Simulation summary

Within r²SCAN, CdO [I4/mcm] is found to have an average phonon frequency of the Cd atoms of 128 cm^-1 and an average phonon frequency of the O atoms of 352 cm^-1.
Within r²SCAN, La3V2N6 [I4/mmm] is found to have an average phonon frequency of the La atoms of 133 cm^-1, an average phonon frequency of the V atoms of 303 cm^-1 and an average phonon frequency of the N atoms of 431 cm^-1.
Within r²SCAN, BeZnSe2 [I-42d] is found to have an average phonon frequency of the Zn atoms of 152 cm^-1, an average phonon frequency of the Be atoms of 456 cm^-1 and an average phonon frequency of the Se atoms of 167 cm^-1.
NaHoNiWO6 [P21] was studied in r2SCAN+U, where its average phonon frequency of the Na atoms equals 198 cm^-1, its average phonon frequency of the Ho atoms equals 136 cm^-1, its average phonon frequency of the Ni atoms equals 221 cm^-1, its average phonon frequency of the W atoms equals 200 cm^-1 and its average phonon frequency of the O atoms equals 454 cm^-1.
Within r²SCAN, PdCu2AgF8 [C2/m] is found to have a first moment of the normalized phonon density of states of 234 cm^-1, a ΘD from the first moment of the phonon DOS of 448 K, a width of the widest forbidden frequency range between phonon bands of 0 cm^-1, a ZPE of 43.5 meV atom⁻¹ and a constant-volume specific heat capacity at 298 K of 0.534 J g⁻¹ K⁻¹.
LiO2 [Pbca] was studied in r²SCAN, where its first moment of the normalized phonon density of states equals 356 cm^-1, its ΘD from the first moment of the phonon DOS equals 683 K, its width of the widest forbidden frequency range between phonon bands equals 699 cm^-1, its ZPE equals 66.2 meV atom⁻¹ and its constant-volume specific heat capacity at 298 K equals 1.51 J g⁻¹ K⁻¹.
Within r²SCAN, In2MgP2 [P6_3/mmc] is found to have a first moment of the normalized phonon density of states of 172 cm^-1, a ΘD from the first moment of the phonon DOS of 331 K, a width of the widest forbidden frequency range between phonon bands of 0 cm^-1, a ZPE of 32.0 meV atom⁻¹ and a constant-volume specific heat capacity at 298 K of 0.369 J g⁻¹ K⁻¹.
Within r2SCAN+rVV10, Bi2Mn2Ba [I4/mmm] is found to have a first moment of the normalized phonon density of states of 102 cm^-1, a ΘD from the first moment of the phonon DOS of 196 K, a width of the widest forbidden frequency range between phonon bands of 36 cm^-1, a ZPE of 19.0 meV atom⁻¹ and a constant-volume specific heat capacity at 298 K of 0.183 J g⁻¹ K⁻¹. In experiments on it, the Debye temperature is 165 K (ThCr2Si2-type tetragonal, single crystal, calorimetric, relaxation calorimetry).
Within r²SCAN, IrPdSr2O6 [C2/m] is found to have an average phonon frequency of the Sr atoms of 135 cm^-1, an average phonon frequency of the Pd atoms of 196 cm^-1, an average phonon frequency of the Ir atoms of 193 cm^-1 and an average phonon frequency of the O atoms of 424 cm^-1.
Within r²SCAN, Ba3P14 [P2_1/c] is found to have an average phonon frequency of the Ba atoms of 71 cm^-1 and an average phonon frequency of the P atoms of 275 cm^-1.
AgScO2 [P63/mmc] was studied in r²SCAN, where its average phonon frequency of the Ag atoms equals 108 cm^-1, its average phonon frequency of the Sc atoms equals 274 cm^-1 and its average phonon frequency of the O atoms equals 435 cm^-1.
WO2 [P4_2/mnm] was studied in r2SCAN+U, where its average phonon frequency of the W atoms equals 183 cm^-1 and its average phonon frequency of the O atoms equals 463 cm^-1.
BaSn(BO3)2 [R-3] was studied in r²SCAN, where its average phonon frequency of the Ba atoms equals 94 cm^-1, its average phonon frequency of the Sn atoms equals 212 cm^-1, its average phonon frequency of the B atoms equals 899 cm^-1 and its average phonon frequency of the O atoms equals 492 cm^-1.
Al2Mg2Se3S2 [P-3m1] was studied in r2SCAN+rVV10, where its average phonon frequency of the Mg atoms equals 226 cm^-1, its average phonon frequency of the Al atoms equals 318 cm^-1, its average phonon frequency of the Se atoms equals 144 cm^-1 and its average phonon frequency of the S atoms equals 243 cm^-1.
AgCu3O4 [P42/m] was studied in r²SCAN, where its average phonon frequency of the Ag atoms equals 110 cm^-1, its average phonon frequency of the Cu atoms equals 230 cm^-1 and its average phonon frequency of the O atoms equals 422 cm^-1.
Within r²SCAN, NiLaIO6 [P312] is found to have an average phonon frequency of the La atoms of 120 cm^-1, an average phonon frequency of the Ni atoms of 232 cm^-1, an average phonon frequency of the I atoms of 277 cm^-1 and an average phonon frequency of the O atoms of 440 cm^-1.